Q: What does LDA give for CuGe2Sb2As (Cm)?
A: The theoretical band-gap energy is 0.00 eV.

Q: What does HSE06 give for Cu5SbTe2 (I4/mmm)?
A: The theoretical band-gap energy is 0.00 eV.

Q: What does HSE03 give for Nb4TiTaSi4 (P4/m) (under biaxial strain of -0.5% in the (001) plane)?
A: The theoretical band-gap energy is 0.00 eV.

Q: What does GW (G₀W₀@PBEsol) give for HfTiGe2O8 (Pmmm)?
A: The theoretical band-gap energy is 3.06 eV.

Task: estimate the PBEsol result for In2Sc2YN5 (Cm) (under biaxial strain of +4.5% in the (001) plane).
Answer: theoretical band-gap energy 1.33 eV

Q: What does HSE06+D3(BJ) give for LuSbI6 (C2) (under biaxial strain of +2% in the (001) plane)?
A: The theoretical band-gap energy is 2.99 eV.

Task: estimate the revTPSS result for MgGeSe3 (R-3) (remark: doubtful: the gap is so narrow that the bands may be crossed or inverted).
Answer: theoretical band-gap energy 0.08 eV

Q: What does LDA give for Be2F3I (Cm)?
A: The theoretical band-gap energy is 5.02 eV.

Task: estimate the HSE12s result for ZnN6 (P21/c) (+1% biaxial strain in the (100) plane).
Answer: theoretical band-gap energy 5.08 eV

Q: What does HISS give for CdMg3ZnS2Te3 (Cm) (-0.8% biaxial strain in the (001) plane)?
A: The theoretical band-gap energy is 2.50 eV.

Q: What does PBEsol give for PdFe4Cr (F-43m) (remark: doubtful)?
A: The theoretical band-gap energy is 0.00 eV.

Task: estimate the HSE12 result for AlIn2Sb3 (P3m1).
Answer: theoretical band-gap energy 1.09 eV

Q: What does mBJ give for AlGaIn2Sb3As (P1) (under biaxial strain of -1% in the (001) plane)?
A: The theoretical band-gap energy is 0.86 eV.

Task: estimate the HSE06 result for Zn3Pt2Mg (Cmmm).
Answer: theoretical band-gap energy 0.00 eV

Task: estimate the r2SCAN result for InCsO2 (R3m).
Answer: theoretical band-gap energy 2.73 eV

Task: estimate the PBEsol result for Cs2HfCl4Br2 (C2/m) (+3% biaxial strain in the (100) plane, other dimensions held).
Answer: theoretical band-gap energy 3.69 eV

When Ir (Fm-3m) is measured, the band gap is 0 eV (a metal, no gap).
Task: estimate the HSEsol result for face-centered cubic Ir.
Answer: theoretical band-gap energy 0.00 eV

Experimentally, unstrained GaP0.5As0.5 (alloy, F-43m) has a band gap of 2.05 eV.
Task: estimate the HSE06 result for Ga2PAs (P3m1) (-0.5% biaxial strain in the (0001) plane).
Answer: theoretical band-gap energy 1.78 eV

Q: What does HISS give for Ni6VTi (Cmmm)?
A: The theoretical band-gap energy is 0.00 eV.

Q: What does evGW0@r2SCAN give for Nb3K2RbO9 (P3m1)?
A: The theoretical band-gap energy is 4.11 eV.

Q: What does SCAN+rVV10 give for AlScN2 (R-3m) (-2.4% strain applied along the [11-20] axis)?
A: The theoretical band-gap energy is 1.09 eV.

Q: What does HISS give for Rh2ZnIn (P4/mmm) (-2% biaxial strain in the (110) plane)?
A: The theoretical band-gap energy is 0.00 eV.

Q: What does B3LYP give for MgZnSeS (P1) (+2.4% biaxial strain in the (001) plane, other dimensions held)?
A: The theoretical band-gap energy is 3.11 eV.

Q: What does HISS give for ScSnIO6 (P312) (+2.4% biaxial strain in the (0001) plane)?
A: The theoretical band-gap energy is 2.57 eV.